DFT results

compound	symmetry	system	experiment	theory	remark	result
SnSSe	-	sheet	-	PBE	doubtful	ionization energy 6.07 eV
In$_3$PSb$_2$	Pmm2, no. 25	-	-	SevenNet-l3i5 (machine-learned potential)	-	transverse speed of sound in a polycrystal 1.833 km/s; elastic Debye temperature 190.7 K
Pb2HfTiO6	P4mm	neutral O vacancy (next to 1 Ti), 40-atom cell	-	PBEsol	-	mean outward shift of the defect site's first shell of neighbours 0.353 Å; largest shift of a host atom 0.353 Å
rhombohedral TiBaO$_3$	-	-	volume = 12.85 Å³/atom (diffraction)	SevenNet-l3i5 (machine-learned potential)	-	volume 13.6 Å³ per atom
NiFeTe$_2$	P$\bar{3}$m1, no. 164	-	-	PBE	doubtful: it includes the strain energy of another functional's geometry	formation energy 0.20 eV per atom
InGaSe2	P3m1	sheet, 1 layer	-	r²SCAN	doubtful	electron affinity 4.07 eV
ScGa3C3	P-6m2	(11-20) surface, 8.6 Å film	-	r²SCAN	-	surface energy -0.17 J/m²
AlScO$_3$	R$\bar{3}$, no. 148	-	-	PBE	-	lowest optical phonon at the zone centre (negative if imaginary) 223.6 cm⁻¹; mean electronic relative permittivity 4.153; long-wavelength refractive index (mean over directions) 2.038; birefringence (extraordinary less ordinary index) -0.057
Na2H6SeSO10	P1	-	-	PBE0+D3(BJ)	-	calculated widest gap near the Fermi level 6.814 eV; calculated gap between filled and empty levels 6.814 eV
Ni2Ag3	-	(100) film, about 8 Å thick, with Cu for the outermost Ag	-	PBE	-	magnetic moment 0.08 μB per atom
ordered In$_{0.5}$Ga$_{0.5}$As$_{0.5}$Sb$_{0.5}$	Pm, no. 6	-	-	PBE	-	lattice constant a 7.596 Å; lattice constant b 4.387 Å; lattice constant c 7.614 Å
SrMn2As2	P-3m1	(11-20) surface, 5.9 Å film	-	r²SCAN	not the ground state	density of states within about 0.2 eV of the Fermi level 0.500 states/eV per atom; spin polarisation near the Fermi level 51.47 %; largest spin moment on one atom 3.407 μB
RuWO$_4$(1 0 0) surface	P$\bar{4}$2$_1$m, no. 113	film 7.1 angstroms in thickness	-	PBEsol	-	mean distance to the nearest neighbour 1.881 Å; distance between the film's outermost nuclei 7.202 Å; shortest distance between two atoms 1.812 Å
NiS$_2$(0 0 1) surface	Pnma, no. 62	film 8.3 angstroms in thickness	-	WC	-	work function 4.98 eV
PbLi$_3$	Fm$\bar{3}$m, no. 225	neutral missing Pb atom, 32-atom cell, Pb-rich growth conditions	-	PET-OMAD-S (machine-learned potential)	-	formation energy 1.19 eV
ScSbTe$_3$	P2/m, no. 10	-	-	r2SCAN+D3(BJ)-ATM	-	calculated band gap 0.51 eV
karrooite (MgTi2O5)	Cmcm	(001) surface, 15.2 Å film	-	LDA	-	ionization energy 6.42 eV
Hf2TiSnS8	Cm	-	-	PET-MAD-S 1.6+D3(BJ) (machine-learned potential)	without LO-TO splitting	highest zone-center phonon 356 cm⁻¹
ordered Ge$_{0.2}$Si$_{0.8}$(0 0 1) surface	C2/m, no. 12	8.3 Å thick hydrogen-passivated film	-	HSE06@PBE	-	ionization energy 5.44 eV
Cu2Sb	P4/nmm	-	-	PBEsol	-	density of states within about 0.4 eV of the Fermi level 0.293 states/eV per atom
AlInO$_3$	C2/m, no. 12	-	-	PBE+D3(BJ)	doubtful: it includes the strain energy of another functional's geometry	formation energy -2.33 eV per atom
Cd$_3$ZnMg$_2$O$_6$	Cm, no. 8	-	-	r²SCAN	-	density 5.423 g/cm³; mean distance to the nearest neighbour 2.025 Å; lattice constant a 12.66 Å; lattice constant b 3.403 Å; lattice constant c 8.011 Å; β of the conventional cell 103.9 °
YOCl	P4/nmm	(101) surface, 9.9 Å film	-	LDA	-	electron affinity 2.46 eV
InAs	P3m1	neutral H interstitial, 36-atom cell, from the pure elements	-	PBE	doubtful	formation energy 1.13 eV
CuAgO	Cmme, no. 67	neutral Cu-on-Ag antisite, 24-atom supercell, referenced to the pure elements	-	PBEsol+D3	doubtful: it includes the strain energy of another functional's geometry	formation energy 0.40 eV
Ag$_2$Au$_3$	-	(001) film, t$_{film}$ ≈ 7 Å, surface ∥ parent {110}_cubic, outermost Ag → Cd	-	PBE	doubtful	work function 3.79 eV
NiCo	P4/mmm, no. 123	-	Co0.5Ni0.5 (alloy, Fm-3m): saturation moment per atom = 1.14 μB	PBEsol	-	magnetic moment 1.13 μB per atom
ordered Mo$_{0.5}$W$_{0.5}$O$_3$	Amm2, no. 38	-	-	PBE+U	-	bulk modulus 119 GPa
LaLuSc2Al4O12	C2/m	-	-	optB88-vdW	-	calculated band gap 3.66 eV
ordered In$_{0.25}$Ga$_{0.75}$Sb$_{0.25}$As$_{0.75}$	Amm2, no. 38	-	-	PBE	doubtful	elastic Debye temperature 267.1 K
2H-MoTe$_2$	-	sheet, 3 monolayers	MoTe2 (P63/mmc): ionisation energy = 4.9 eV ((0001) face, photoemission)	HSE06@PBE	-	ionization energy 4.86 eV
MoTiTe$_4$	C2/m, no. 12	sheet, 1-layer	-	LDA	doubtful: it includes the strain energy of another functional's geometry	formation energy -0.29 eV per atom